Q: What does PBE+D3(BJ) give for hcp Zn (space group P63/mmc)?
A: The DOS within ~0.2 eV of EF is 0.181 states/eV per atom and the ⟨vF⟩ is 14.65 10⁵ m/s.

Task: estimate the DFT (PBEsol) result for a free-standing 2D crystal of SnSSe (on the lattice of WSSe).
Answer: DOS within ~0.2 eV of EF 0.626 states/eV per atom

Task: estimate the DFT (r2SCAN) result for TiMoC2 (space group P-6m2).
Answer: DOS within ~0.2 eV of EF 0.386 states/eV per atom and ⟨vF⟩ 5.974 10⁵ m/s

Q: What does DFT (LDA) give for vanadium trioxide (V2O3) (space group R-3m)?
A: The DOS within ~0.2 eV of EF is 0.390 states/eV per atom.

Task: estimate the DFT (PBE) result for SnSi3Ge4 (space group P3m1) (+1% biaxial strain in the (11-20) plane).
Answer: DOS within ~0.2 eV of EF 0.030 states/eV per atom

Task: estimate the DFT (r2SCAN) result for divanadium pentasulfide (V2S5) (space group I4/mmm).
Answer: DOS within ~0.2 eV of EF 0.620 states/eV per atom

Q: What does DFT (PBE) give for Ni3Pt3Fe2 (space group Pmmm)?
A: The DOS within ~0.2 eV of EF is 0.824 states/eV per atom, the spin polarisation in the vicinity of the Fermi level is -57.86 % and the maximum local spin moment is 3.015 μB.

Task: estimate the DFT (PBE) result for Au2As2S3TeSe2 (space group Cm) (on the lattice of Ag2As2S3TeSe2).
Answer: DOS within ~0.2 eV of EF 0.327 states/eV per atom

Q: What does WC give for Ni2CeSi2 (space group I4/mmm)?
A: The DOS within ~0.2 eV of EF is 1.075 states/eV per atom.

Q: What does DFT (PBEsol) give for elemental bismuth-IV (+1.6% biaxial strain in the (001) plane)?
A: The DOS within ~0.2 eV of EF is 0.524 states/eV per atom, the E(ε) − E(0) is 3.746 meV per atom and the half-trace of the in-plane stress tensor (compression negative) is 1.322 GPa.

Task: estimate the DFT (PBE) result for CrNbCSi (space group R3m) (at 6 GPa).
Answer: DOS within ~0.2 eV of EF 0.877 states/eV per atom, ⟨vF⟩ 2.655 10⁵ m/s, spin polarisation in the vicinity of the Fermi level -15.42 % and maximum local spin moment 0.562 μB

Task: estimate the DFT (PBE) result for FeScGe (space group P-62m).
Answer: DOS within ~0.2 eV of EF 1.021 states/eV per atom, spin polarisation in the vicinity of the Fermi level -48.95 % and maximum local spin moment 1.968 μB
When FeScGe (P-62m) is measured, the ordered moment is 0.53 μB (for Fe, at 4 K, by neutron diffraction, on a single crystal).

Task: estimate the DFT (LDA) result for Sn2Au3Pd3 (space group Pmm2).
Answer: DOS within ~0.2 eV of EF 0.410 states/eV per atom

Q: What does DFT (PBE) give for HfNiGeSi (space group Pm) (+1.2% biaxial strain in the (001) plane)?
A: The DOS within ~0.2 eV of EF is 0.532 states/eV per atom and the half-trace of the in-plane stress tensor (compression negative) is 1.742 GPa.

Task: estimate the rVV10 result for palladium ditelluride (PdTe2) (space group P-3m1) (at 1.5 GPa).
Answer: DOS within ~0.2 eV of EF 0.518 states/eV per atom and ⟨vF⟩ 6.332 10⁵ m/s

Task: estimate the SCAN result for LuRu3Si2 (space group P6/mmm) (remark: doubtful).
Answer: DOS within ~0.2 eV of EF 0.756 states/eV per atom

Task: estimate the vdW-DF-C09 result for a sheet of VOCl (-2% biaxial strain in its plane).
Answer: DOS within ~0.2 eV of EF 0.981 states/eV per atom, spin polarisation in the vicinity of the Fermi level 100 %, maximum local spin moment 1.891 μB, E(ε) − E(0) 6.480 meV per atom and average in-plane stress (tensile positive) -1.712 N/m

Q: What does PW91 give for Co4GeSi (space group P-6m2)?
A: The DOS within ~0.2 eV of EF is 1.047 states/eV per atom.

Q: What does DFT (PBE) give for AlCuGd (space group P6_3/mmc)?
A: The DOS within ~0.2 eV of EF is 0.889 states/eV per atom, the spin polarisation in the vicinity of the Fermi level is 5.63 % and the maximum local spin moment is 6.861 μB.

Q: What does revPBE give for B2 CuPd (space group Pm-3m) (at 3 GPa) (remark: doubtful)?
A: The DOS within ~0.2 eV of EF is 0.653 states/eV per atom.

Task: estimate the rVV10 result for SnPbCTe (space group R3m) (remark: doubtful).
Answer: DOS within ~0.2 eV of EF 0.253 states/eV per atom

Q: What does DFT (PBEsol) give for LiBa2SbO4 (space group P4/mmm)?
A: The DOS within ~0.2 eV of EF is 0.436 states/eV per atom.

Task: estimate the DFT (r2SCAN) result for wolfram (W) (space group Fm-3m).
Answer: DOS within ~0.2 eV of EF 1.209 states/eV per atom and ⟨vF⟩ 4.903 10⁵ m/s

Q: What does DFT (r2SCAN) give for VTaZrSc (space group Pmm2)?
A: The DOS within ~0.2 eV of EF is 0.959 states/eV per atom and the ⟨vF⟩ is 3.294 10⁵ m/s.